DFT results

wurtzite ZnSe in P63mc, (11-20) surface, 6.1 Å film by HSE06@PBE → theoretical direct gap Eg,dir 3.163 eV; vs experiment: bulk ZnSe (wurtzite, P63mc): band gap = 2.8 eV (300 K, direct)
MgCdHgTe3(010) surface in Imm2, 6.9 Å thin film by HSE06@PBE → theoretical direct gap Eg,dir 2.025 eV
Sc2InAl3N6 in P31m by DFT-PBEsol → theoretical direct gap Eg,dir 2.933 eV
Si (elemental silicon), (110) face, H-capped slab of thickness 7.7 Å by DFT-PBEsol → theoretical direct gap Eg,dir 1.124 eV; vs experiment: bulk Si (Fd-3m): smallest direct gap = 3.4 eV (300 K)
rutile tin(IV) oxide(100) surface, 7.2 Å thin film by hybrid DFT (HSE06) → theoretical direct gap Eg,dir 3.151 eV; vs experiment: SnO2 (P42/mnm): band gap = 3.7 eV (n-type)
monoclinic wolframite scandium orthoniobate(001) surface, 7.6 Å thin film by DFT (r2SCAN) → theoretical direct gap Eg,dir 3.186 eV; vs experiment: bulk ScNbO4 (monoclinic wolframite-type, P2/c): band gap = 4.8 eV (powder, UV-vis diffuse reflectance)
ZrHfO4 in P21/m, (010) surface, 5.2 Å film by HSE06@PBE → theoretical direct gap Eg,dir 4.736 eV
thortveitite (scandium pyrosilicate) in C2/m by DFT-PBE → theoretical direct gap Eg,dir 4.611 eV
cristobalite silicon(IV) oxide(001) surface in P41212, 6.9 Å thin film by hybrid DFT (HSE06) → theoretical direct gap Eg,dir 5.402 eV; vs experiment: bulk SiO2 (P42/mnm): optical gap = 8.75 eV (single crystal, 290 K, optical absorption threshold)
CuPt-ordered InP0.5As0.5 by DFT-PBEsol (remark: doubtful: the gap is so narrow that the bands may be crossed or inverted) → theoretical direct gap Eg,dir 0.038 eV
Mg2Ge3O8, (100) film, about 10 Å thick (on the ordered crystal's own axes) by DFT-PBEsol → theoretical direct gap Eg,dir 3.432 eV
ordered AlP0.5Sb0.5(11-20) surface in R3m, 8.3 Å thin film by PBE0@PBE → theoretical direct gap Eg,dir 2.522 eV